Calculated properties

Q: What does WC give for the B1 InAs (110) surface (12.0 Å film)?
A: The density of states within about 0.2 eV of the Fermi level is 0.556 states/eV per atom.

Experimentally, BaMgF4 (Cmc21) has an optical gap of 9.5 eV (absorption onset from transmission and excitation spectra).
Task: estimate the DFT-HSE06 result for BaMgF4 (space group Cmcm).
Answer: calculated widest gap near the Fermi level 9.209 eV and calculated gap between filled and empty levels 9.209 eV

Task: estimate the vdW-DF result for a silver-for-copper substitution in Cu2HgSiS2Te2 (space group C2) (1 in 8) (remark: doubtful: it includes the strain energy of another functional's geometry).
Answer: substitution energy 0.02 eV

Task: estimate the DFT-r2SCAN result for a neutral vacant gallium site in CrGa4 (space group Im-3m) (25-atom cell).
Answer: mean outward shift of the defect site's first shell of neighbours -0.025 Å and largest shift of a host atom 0.052 Å

Task: estimate the r2SCAN+D3(BJ) result for a neutral silver-on-copper antisite defect (site 2 of 2) in AgCu2BiF8 (space group I-4) (24-atom cell, from the pure elements) (remark: doubtful).
Answer: defect formation energy 1.46 eV

Task: estimate the DFT (LDA) result for Mg substituting for Mo in Mo2C (space group P-31m) (1 in 18).
Answer: density of states within about 0.4 eV of the Fermi level 0.578 states/eV per atom

Task: estimate the optB88-vdW result for the Zr2MoAu (110) surface (space group P4/mmm) (7.2 Å film).
Answer: density of states within about 0.2 eV of the Fermi level 1.049 states/eV per atom

Q: What does MS-B86bl give for a neutral lithium interstitial in RbLiHgF6 (space group P312) (27-atom cell)?
A: The density of states within about 0.4 eV of the Fermi level is 0.453 states/eV per atom.

Task: estimate the MEAM (force field) result for the Ti2Pd3 (100) surface (space group Cmcm) (21.1 Å film) (remark: doubtful).
Answer: surface energy 2.04 J/m2

Task: estimate the vdW-DF3-opt1 result for a neutral vacant gallium site (site 2 of 4) in Ga4N3As (space group Pm) (32-atom cell, from the pure elements) (remark: doubtful: it includes the strain energy of another functional's geometry).
Answer: defect formation energy 2.50 eV

Q: What does DFT-PBEsol give for the NbW (110) surface (space group P4/nmm) (11.2 Å film)?
A: The surface energy is 3.74 J/m2.

Q: What does DFT-PBEsol give for Nb4NiInC2 (space group P-6m2)?
A: The volume is 14.3 Å³/atom.

Q: What does r2SCAN+D3(BJ)+SOC give for a sheet of MgI2 (space group P3m1) (4 layers)?
A: The mean electron mass is 0.41 m_e.

Task: estimate the HSE06+D3(BJ) result for a neutral Se vacancy (site 3 of 3) in Pt3TeS2Se3 (space group P3m1) (36-atom cell).
Answer: density of states within about 0.4 eV of the Fermi level 0.185 states/eV per atom

Task: estimate the DFT-r2SCAN result for pyrochlore Lu2Ge2O7 (space group Fd-3m).
Answer: mean distance to the nearest neighbour 1.964 Å, lattice constant a 9.837 Å and mean distance from Ge to its 6 nearest neighbours 1.901 Å

Task: estimate the DFT-PBEsol result for Zn substituting for Fe in TaFePt2 (space group P4/mmm) (1 in 8).
Answer: density of states within about 0.4 eV of the Fermi level 0.577 states/eV per atom, spin polarisation near the Fermi level -27.23 %, net spin moment of the cell 3.54 μB and largest spin moment on one atom 1.149 μB

Task: estimate the DFT-HSE06 result for Sn substituting for Al (next to 2 Ni and 6 Ru) in Ru6NiAl7 (space group R-3) (1 in 14) (remark: doubtful: it includes the strain energy of another functional's geometry).
Answer: substitution energy 1.14 eV

Task: estimate the optB88-vdW result for a neutral molybdenum-on-aluminum antisite defect (next to 7 Al, 3 Cu and 2 Mo) in TaMoCuAl8 (space group Cm) (33-atom cell).
Answer: density of states within about 0.4 eV of the Fermi level 0.354 states/eV per atom

Task: estimate the PBEsol+DMFT result for ZrFe4P2 (space group P42/mnm).
Answer: largest lasting moment of a d shell in the paramagnet 0.444 μB and largest instantaneous moment of a d shell 1.782 μB

Task: estimate the HSE12s result for the Rh2ZnSn4 (10-11) surface (space group R-3m) (3.7 Å film).
Answer: density of states within about 0.2 eV of the Fermi level 0.579 states/eV per atom

Q: What does PBEsol+D3 give for Ga4As2PBi (space group P-42m)?
A: The energy of mixing from Ga4As3Bi and Ga4P3Bi in the P-43m structure is 2.309 meV/atom.

Q: What does MACE-MPA-0 (machine-learned potential) give for In6Ga6As11P (space group Amm2)?
A: The energy of formation is -0.22 eV/atom.

Q: What does SevenNet-l3i5 (machine-learned potential) give for CuGeO3 (space group P21/c)?
A: The energy of formation is -1.11 eV/atom.

Task: estimate the DFT-PBEsol result for the Sn2BiSbTe5 (010) surface (space group Cm) (12.4 Å film).
Answer: electron affinity 4.08 eV